DFT results

| Crystal | Space group | Case | experimental value | Method | Remark | Result |
|---|---|---|---|---|---|---|
| CoFe<sub>4</sub>GaO<sub>8</sub> | #10 | transition: Curie | - | r²SCAN+U fit to orders | - | MFA Curie temperature from a fit to different magnetic orderings 299 K; Weiss constant from a fit to ordered spin states -104 K; width of the magnon spectrum from mapping the energies of magnetic orders onto a spin model 96 meV; magnon stiffness by total-energy mapping analysis 67 meV Å² |
| KCaBe<sub>3</sub>F<sub>9</sub> | #188 | - | - | r²SCAN0 | - | theoretical min. direct gap 10.87 eV; crystallographic density D<sub>x</sub> 2.34 g/cc; energy relative to competing phases 10 meV atom⁻¹ |
| YAlO3 | Pnma | - | - | an optimally tuned hybrid (PBE-based) | - | tuned percentage of short-range HF exchange 30.5 %; quadratic spread of the Wannier function used to tune the functional 1.10 Å² |
| orthorhombic silicon diselenide | - | - | volume = 28.28 Å³/atom (diffraction) | r²SCAN+rVV10 | - | volume per atom 28.0 Å3/atom |
| MnP-type PdSi | Pnma | - | formation enthalpy = -57.7 kJ/mol (298 K) | r²SCAN | - | heat of formation -0.51 eV per atom |
| CsAlTe<sub>3</sub> | #14 | - | - | HSE | - | theoretical electronic band gap 2.04 eV |
| Ta<sub>4</sub>B<sub>3</sub>C<sub>2</sub> | #63 | - | - | GGA-PBE | - | crystallographic density D<sub>x</sub> 13.58 g/cc; energy relative to competing phases -11 meV atom⁻¹; E<sub>coh</sub> 8.14 eV per atom; density of states at the Fermi level 0.17 per eV per atom |
| MgZrPt<sub>2</sub>Sb<sub>2</sub> | #115 | - | - | optB86b-vdW | - | crystallographic density D<sub>x</sub> 9.66 g/cc; energy relative to competing phases -67 meV atom⁻¹ |
| ErAgP<sub>2</sub>Se<sub>6</sub> | #163 | - | - | r²SCAN+rVV10 | - | heat of formation -0.67 eV per atom |
| LiTaS2 | R3m | - | - | r²SCAN | - | bulk modulus 90 GPa |
| MnPd2F6 | P2 | - | - | r²SCAN+U | - | magnetization M 0.00 μB per atom |
| MnTi2Cl6 | P-31m | - | - | r²SCAN+U+rVV10 | - | crystallographic density D<sub>x</sub> 2.92 g/cc |
| TlBiO2 | P2/c | - | - | r²SCAN+rVV10 | - | crystallographic density D<sub>x</sub> 9.27 g/cc; energy relative to competing phases 11 meV atom⁻¹; E<sub>coh</sub> 3.73 eV per atom |
| AuSbTe | #12 | - | - | r²SCAN | - | heat of formation -0.10 eV per atom |
| MgAlSiN<sub>3</sub> | #4 | - | - | HSE | - | heat of formation -1.34 eV per atom |
| cubic potassium hexahydridosilicate | - | start: HSE06 | - | G0W0 from HSE06 | - | minimum direct G0W0 band gap (HSE06 starting point) 5.50 eV; difference between the lowest direct and fundamental band gaps (E<sub>dir</sub> − E<sub>g</sub>) from G₀W₀ on top of HSE06 0.45 eV |
| LiMnFeF<sub>6</sub> | #146 | - | - | HSE | - | maximum local moment m<sub>max</sub> 4.26 μ_B; saturation magnetisation μ_0M_s 0.00 T; min(E<sub>non</sub>-FM) − E<sub>FM</sub> -77 meV per magnetic atom |
| NH<sub>4</sub>P<sub>4</sub>NH<sub>2</sub>I<sub>8</sub> | #1 | - | - | r²SCAN+D4 | - | heat of formation -0.20 eV per atom |
| Li<sub>2</sub>NiN | #191 | - | - | r²SCAN | - | crystallographic density D<sub>x</sub> 3.37 g/cc; E<sub>coh</sub> 3.54 eV per atom; density of states at the Fermi level 0.129 per eV per atom |
| Sr<sub>2</sub>Os<sub>3</sub>B<sub>5</sub> | #5 | - | - | r²SCAN | - | heat of formation -0.09 eV per atom |
| RbYO2 | R-3m | - | - | DD-r²SCANH with spin-orbit coupling | - | bandgap difference (lowest direct − fundamental, DD-r2SCANH) 0.18 eV |
| Na2CoO3 | Cm | - | - | r²SCAN | the magnetic order is undecided | magnetization M 0.17 μB per atom |
| ordered RhIn<sub>0.5</sub>Al<sub>0.5</sub> | #123 | - | - | r²SCAN | - | crystallographic density D<sub>x</sub> 9.72 g/cc; energy relative to competing phases 25 meV atom⁻¹; E<sub>coh</sub> 5.03 eV per atom; density of states at the Fermi level 0.30 per eV per atom |
| rock-salt lanthanum antimonide | - | - | cohesive energy = 913 kJ/mol, or 4.73 eV per atom (heats of formation) | r²SCAN | - | crystallographic density D<sub>x</sub> 6.12 g/cc; E<sub>coh</sub> 4.77 eV per atom; density of states at the Fermi level 0.059 per eV per atom |
| CaMnC | P4/nmm | - | - | r²SCAN | - | volume per atom 16.4 Å3/atom |
| Ti<sub>2</sub>Ta | #164 | - | - | GGA-PBE | - | theoretical electronic band gap 0.00 eV |
| BaBeSiO<sub>4</sub> | #159 | - | - | HSE | - | theoretical min. direct gap 6.36 eV |
| WMn<sub>8</sub>Ni | #83 | - | - | r²SCAN | - | crystallographic density D<sub>x</sub> 7.97 g/cc; E<sub>coh</sub> 3.82 eV per atom; density of states at the Fermi level 0.63 per eV per atom |
| CdCl2-type cobalt chloride | - | - | optical gap = 3.35 eV (single crystal, charge-transfer absorption edge) | HSE | - | theoretical min. direct gap 4.19 eV |
| CoFe<sub>2</sub>Se<sub>4</sub> | #63 | - | - | r²SCAN | - | magnetization M 0.00 μB per atom |
| UPdGa<sub>5</sub> | #123 | - | ordered moment = 0.33 μB (single crystal, for U, neutron diffraction) | r²SCAN | - | maximum local moment m<sub>max</sub> 2.19 μ_B; saturation magnetisation μ_0M_s 0.00 T; Fermi-level spin polarization magnitude 0.0 %; min(E<sub>non</sub>-FM) − E<sub>FM</sub> -84 meV per magnetic atom |
| GdPd | Cmcm | - | - | r²SCAN | - | magnetization M 3.71 μB per atom |